1. zinc oxide (ZnO), nitrogen incorporated on the oxygen sublattice (N(O)), dopant: N, 4.17%: r²SCAN total spin magnetic moment of the cell 1 Bohr magnetons, largest local magnetic moment (spin contribution) 0.318 Bohr magnetons
2. ZnGePAs (space group R3m): DFT-LDA density of states within about 0.2 eV of the Fermi energy 0.087 states/eV per atom
3. ScVNO (space group R3m), (112̄0) surface plane, film 9.0 angstroms in thickness: GGA-PBE (remark: doubtful: it includes the strain energy of another functional's geometry) surface energy σ 2.0 J/m^2
4. 6H-zinc sulfide, (101̄0) surface plane, film 10.9 angstroms in thickness: GGA-PBEsol electron affinity χ 4.2 eV [lab value: ZnS (zincblende, F-43m): electron affinity 3.9 eV]
5. hexagonal dinickel phosphide: GGA-PBE volume per atom 11 Å3/atom [lab value: volume 11.17 Å³/atom (diffraction)]
6. ordered PbS₀.₈Te₀.₂ (space group R3̄m), (112̄0) surface plane, film 6.5 angstroms in thickness: GGA-PBE average nearest-neighbor distance ⟨dNN⟩ 2.771 Å, film thickness measured between the outermost atomic centers 4.712 Å, separation of the closest pair of atoms 2.611 Å
7. BePbAs₂ (space group R3m): GGA-PBE density of states within about 0.4 eV of the Fermi energy 0.146 states/eV per atom
8. Mn2Fe2Co (space group C2/m), (100) surface, 11.5 Å film: RPBE density of states within about 0.2 eV of the Fermi energy 1.138 states/eV per atom, spin polarisation of the electronic states near the Fermi level 22.73 %, largest local magnetic moment (spin contribution) 3.346 Bohr magnetons
9. Hf₄InAlC₂ (space group P6̄m2): GGA-PBE density of states within about 0.4 eV of the Fermi energy 0.302 states/eV per atom
10. FeB4 (space group Pnnm), (010) surface, 5.3 Å film: GGA-PBE (remark: doubtful) vacuum work function 5.9 eV
11. Zr₃NbC₄ (space group R3̄m): SevenNet-0 (machine-learned potential) enthalpy of formation -0.8 eV per atom
12. RuCoSi₂ (space group P2₁): SevenNet-0 (machine-learned potential) enthalpy of formation -0.6 eV per atom
13. CuIn₄ (space group Ccce), (110) surface plane, film 10.9 angstroms in thickness: GGA-PBEsol vacuum work function 4.2 eV
14. LiAuS (space group Fddd), cadmium incorporated on the lithium sublattice (Cd(Li)), 1 out of 8: r²SCAN cell parameter a 8.913 Å, b 9.506 Å, unit cell dimension c 11.15 Å, mean dopant-site bond length (CN = 4) 2.773 Å, per-atom volume change ΔV/V0 3.256 %
15. CoCu, (112̄0) slab, thickness ≈ 7 Å, Al substituted for the outermost Co: GGA-PBE magnetization M 0.4 μB/atom
16. GeSi₂N₄ (space group Pm): r2SCAN+D3(BJ) calculated maximum gap around the Fermi energy 4.095 eV, calculated energy of the lowest unoccupied state relative to the highest occupied state 4.095 eV
17. ordered Zn₀.₇₅Cd₀.₂₅O (space group P4̄3m): HSE calculated E_gap 1.8 eV [lab value: Zn0.75Cd0.25O (alloy, P63mc): band gap 2.46 eV (film, near-band-edge luminescence)]
18. Ga3P2As (space group P3m1), (11-20) surface, 7.9 Å film: HSE06@PBE electron affinity χ 3.8 eV
19. Cs2AgBiF6 (space group Fm-3m), neutral Cs vacancy, 30-atom cell, from the pure elements: GGA-PBEsol E_form 3.9 eV
20. HfPdSi (space group Pnma), scandium incorporated on the hafnium sublattice (Sc(Hf)), dopant: Sc, 25%: r2SCAN+rVV10 calculated energy of the lowest unoccupied state relative to the highest occupied state 0.000 eV
21. Ba2ZrSnO6 (space group P4/mmm), N substituting for O (next to 2 Sn), 16.7% N: HSE (remark: doubtful: the cells may be in different spin or electronic states, so their differences needn't come from the stated change) calculated maximum gap around the Fermi energy 2.625 eV, calculated energy of the lowest unoccupied state relative to the highest occupied state 0.000 eV [lab value: undoped BaZr0.5Sn0.5O3 (alloy, Pm-3m): band gap 4.2 eV (UV-vis diffuse reflectance at room temperature)]
22. ordered GaSe₀.₅S₀.₅ (space group P3m1): PBE+D3 directionally averaged hole effective mass (harmonic mean) 0.365 mₑ
23. Al₇SnTe₂Se₂S₄ (space group P3m1), closely spaced impurity pair: PET-OMAD-S+D3(BJ) (machine-learned potential) pair interaction energy E_int (negative values indicate attraction) 1.117 eV
24. CdHgSSe (space group R3m): PET-OMat-S+D3(BJ) (machine-learned potential) enthalpy of formation -0.4 eV per atom